According to DFT (r2SCAN), KCuF4 [No. 63] has a D_calc of 3.44 g/cm^3 and an atomisation energy per atom of 3.55 eV per atom.
At the DFT-PBE level, AlOF [No. 31] shows a D_calc of 3.11 g/cm^3, a decomposition energy (negative if stable) of 75 meV atom⁻¹ and an atomisation energy per atom of 5.72 eV per atom.
At the r2SCAN+rVV10 level, Tl2Ag3InTe4 [No. 31] shows a D_calc of 7.64 g/cm^3 and an atomisation energy per atom of 2.94 eV per atom.
At the DFT (r2SCAN) level, CrMnOsAl [No. 216] shows a bulk modulus B of 171 GPa.
At the r2SCAN+U+rVV10 level, BaCaCo2O5 [No. 125] shows a D_calc of 5.51 g/cm^3 and a decomposition energy (negative if stable) of 9 meV atom⁻¹.
According to DFT (r2SCAN), CsFePdF6 [No. 74] has a maximum local magnetic moment of 3.97 Bohr magnetons, a spontaneous magnetization of 0.23 T and a FM stabilisation energy against the most favourable competing order of 8 meV per magnetic atom.
According to DFT (r2SCAN), BeGa3AsTe4 [P1] has a heat of formation of -0.43 eV per atom.
At the r2SCAN+U level, CoMnF4 [No. 10] shows a D_calc of 4.28 g/cm^3 and a decomposition energy (negative if stable) of 63 meV atom⁻¹.
At the DFT (r2SCAN) level, Nb2C2H [P63/mmc] shows a shear modulus of 160 GPa and a Young's modulus of 406 GPa.
According to hybrid DFT (HSE06), LiCo2O3 [No. 12] has a heat of formation of -1.58 eV per atom.
According to DFT-PBE, Ta5WC4 [No. 160] has a cell volume per atom of 12.7 Å^3/atom.
At the r2SCAN+rVV10 level, hexagonal perovskite RbNiCl3 shows a cell volume per atom of 23.9 Å^3/atom. As measured, it has a volume of 24.74 Å³/atom (diffraction).
According to DFT (r2SCAN), Eu3SnN [No. 221] has a bulk modulus B of 60 GPa.
According to DFT (r2SCAN), KB2O3F [No. 147] has a net magnetic moment μ of 0.00 μB per atom.
According to r2SCAN, on the structure from r2SCAN+rVV10, Pd2SeS3 [P1] has a r2SCAN electronic dielectric constant ε∞ of 12.02.
According to r2SCAN+rVV10, V2O(PO4) [No. 2] has a maximum local magnetic moment of 1.97 Bohr magnetons, a spontaneous magnetization of 0.00 T and a FM stabilisation energy against the most favourable competing order of -263 meV per magnetic atom. Experimentally, V2O(PO4) (C2/c) has an ordered moment of 1.4 μB (single crystal, for V, 4 K, single-crystal neutron diffraction). Experimentally, VP0.5O2.5 (alloy, C2/c) has a saturation moment per atom of 0.0775 μB (2 K, magnetisation).
At the r2SCAN0 level, B2O3 [No. 169] shows a calculated smallest direct band-gap energy Eg,dir of 11.00 eV, a D_calc of 3.28 g/cm^3 and a decomposition energy (negative if stable) of 79 meV atom⁻¹. As measured, B2O3 (amorphous) has a density of 1.8 g/cm³.
According to hybrid DFT (HSE06), ZnAl2S4 [No. 160] has a calculated smallest direct band-gap energy Eg,dir of 1.74 eV.
According to r2SCANh, KCuTh(CN2)3 [No. 173] has a heat of formation of -0.51 eV per atom.
At the hybrid DFT (HSE06) level, Tl2CdF4 [No. 164] shows a calculated smallest direct band-gap energy Eg,dir of 4.31 eV.
According to DFT (r2SCAN), CsLiNpSe2S [No. 63] has a maximum local magnetic moment of 3.01 Bohr magnetons, a spontaneous magnetization of 0.20 T and a FM stabilisation energy against the most favourable competing order of -0.1 meV per magnetic atom.
At the r2SCAN+rVV10 level, CsCu2NbSe4 [No. 40] shows a net magnetic moment μ of 0.00 μB per atom.
According to DFT (r2SCAN), Na2GeOsO6 [No. 14] has a cell volume per atom of 10.2 Å^3/atom.
According to DFT-PBE, Ta7V2O9 [No. 5] has a net magnetic moment μ of 0.00 μB per atom.